Simulation summary

Calculations on neutral Re on the Mo site in Mo<sub>2</sub>VReTe<sub>8</sub> (Imm2) (supercell of 24 atoms) with rVV10 (remark: doubtful) yield a net magnetic moment of the simulation cell (spin only) of 0.176 μ_B and a largest single-site spin moment (m<sub>max</sub>) of 0.058 μ_B.

With HSE06, we obtain for the (100) facet of Sn<sub>2</sub>Ge<sub>3</sub>C (Imm2) (3.9 Å thick) a calculated bandgap energy of 1.06 eV.

Calculations on CaNb<sub>3</sub>O<sub>8</sub> (P1) with HSE06 yield a DOS within ~0.4 eV of E<sub>F</sub> of 0.198 states/eV per atom.

With r2SCAN, we obtain for the (110) surface of Ta4NbMo5 (P4/mmm) (6.8 Å film) (remark: doubtful) a DOS within ~0.2 eV of E<sub>F</sub> of 0.962 states/eV per atom.

Calculations on a Ta atom occupying a Cu lattice site in delafossite ScCuO<sub>2</sub> (R-3m) (substituted fraction x = 1/7) with HSE06 yield a calculated largest gap near E<sub>F</sub> of 1.341 eV, a calculated electronic gap between occupied and empty levels of 1.341 eV, a net magnetic moment of the simulation cell (spin only) of 2 μ_B and a largest single-site spin moment (m<sub>max</sub>) of 0.613 μ_B. In the lab, undoped ScCuO2 (3-layer polytype, R-3m) shows an optical gap of 3.88 eV (powder, UV-vis absorption spectra).

With rev-vdW-DF2, we obtain for the (010) facet of Mg<sub>2</sub>ZnTe<sub>3</sub> (Cc) (13.4 Å thick) an ionization energy of 5.80 eV.

Calculations on a neutral Cu interstitial in CaCu2Zn9 (P6/mmm) (36-atom cell) with r2SCAN yield a DOS within ~0.4 eV of E<sub>F</sub> of 0.230 states/eV per atom.

With LDA, we obtain for neutral Bi on the Mo site in MoBiO<sub>4</sub> (Pnc2) (pure-element reservoirs, 24-atom supercell) (remark: doubtful: it includes the strain energy of another functional's geometry) a defect formation enthalpy ΔH<sub>f</sub> of 1.30 eV.

Calculations on Na<sub>6</sub>CdGe<sub>2</sub> (C2/m) with HSE06 yield a calculated bandgap energy of 0.00 eV.

With r2SCAN, we obtain for a neutral missing N atom (site 2 of 4) in HfTi<sub>2</sub>N<sub>3</sub> (P-1) (supercell of 24 atoms) an average outward displacement of the defect's nearest neighbors of 0.049 Å and a displacement d<sub>max</sub> of the most displaced host atom of 0.068 Å.

Calculations on the (001) facet of VB<sub>3</sub> (C2/m) (16.5 Å thick) with PET-OMat-S (machine-learned potential) yield a specific surface energy of 3.12 J m-2.

Calculations on a (10-10) thin film of MgCd<sub>3</sub>Zn<sub>2</sub>S<sub>6</sub> (film thickness ca. 12 Å, Miller–Bravais indices {11-20} in the hexagonal parent, Se substitution at the outermost S positions) with TM yield an ionization energy of 6.14 eV.

Calculations on the (11-20) facet of MgPb<sub>2</sub>Sn<sub>2</sub>S<sub>5</sub> (R3m) (6.0 Å thick) with r2SCAN yield an electron affinity χ of 3.81 eV.

With TM, we obtain for the (11-20) facet of ZrTi<sub>2</sub>Pt<sub>3</sub>Si<sub>3</sub> (P3m1) (8.4 Å thick) a calculated bandgap energy of 0.15 eV.

Calculations on In<sub>10</sub>N<sub>2</sub>AsP<sub>5</sub>Sb<sub>2</sub> (Pm) with r2SCAN (remark: doubtful: it includes the strain energy of another functional's geometry) yield a mixing energy relative to In<sub>5</sub>NAs<sub>3</sub>Sb and In<sub>5</sub>NP<sub>3</sub>Sb in the R3m structure of 1.779 meV per atom.

With rev-vdW-DF2, we obtain for a S atom occupying a Te lattice site (next to 1 Hg and 3 Mg) in MgHg<sub>3</sub>SeTe<sub>3</sub> (R3m) (substituted fraction x = 1/12) (remark: doubtful: it includes the strain energy of another functional's geometry) a ΔE<sub>sub</sub> of -0.85 eV.

With HSE06, we obtain for CuCd<sub>2</sub>GaTe<sub>2</sub>S<sub>2</sub> (C2) an electron effective mass m* of 0.13 mₑ.

Calculations on the (11-20) facet of Y<sub>2</sub>ScN<sub>3</sub> (P-3m1) (5.0 Å thick) with HSE06 yield a calculated direct gap E<sub>g</sub>,dir of 0.797 eV.

With HSE06, we obtain for the (10-11) facet of BaSi<sub>2</sub> (P6/mmm) (11.6 Å thick) a calculated bandgap energy of 0.00 eV. Experimentally, bulk BaSi2 (phase not stated) has a band gap of 1.3 eV (approximate value).

Calculations on the (010) facet of LaVOSe<sub>2</sub> (C2/m) (3.9 Å thick) with PBEsol yield a calculated bandgap energy of 0.00 eV.

Calculations on a Se atom occupying a P lattice site in CaNi<sub>4</sub>AsP<sub>2</sub> (P4/mmm) (substituted fraction x = 1/8) with r2SCAN yield a DOS within ~0.4 eV of E<sub>F</sub> of 0.575 states/eV per atom.

With PBEsol+DMFT, we obtain for a Cu atom occupying a Co lattice site in CoWP<sub>2</sub> (P6<sub>3</sub>/mmc) (substituted fraction x = 1/8) a max. long-lived d moment (PM state) of 0.108 μ_B and a largest instantaneous d-shell moment m<sub>inst</sub> of 1.311 μ_B.

With HISS, we obtain for a nanosheet of HgPtCl<sub>6</sub> (C2/m) (2-layer stack) an ionization energy of 8.32 eV.

Calculations on a neutral Te interstitial in Zn<sub>4</sub>Se<sub>3</sub>Te (I-42m) (pure-element reservoirs, 32-atom supercell) with HSE06 (remark: doubtful: it includes the strain energy of another functional's geometry) yield a defect formation enthalpy ΔH<sub>f</sub> of 3.12 eV.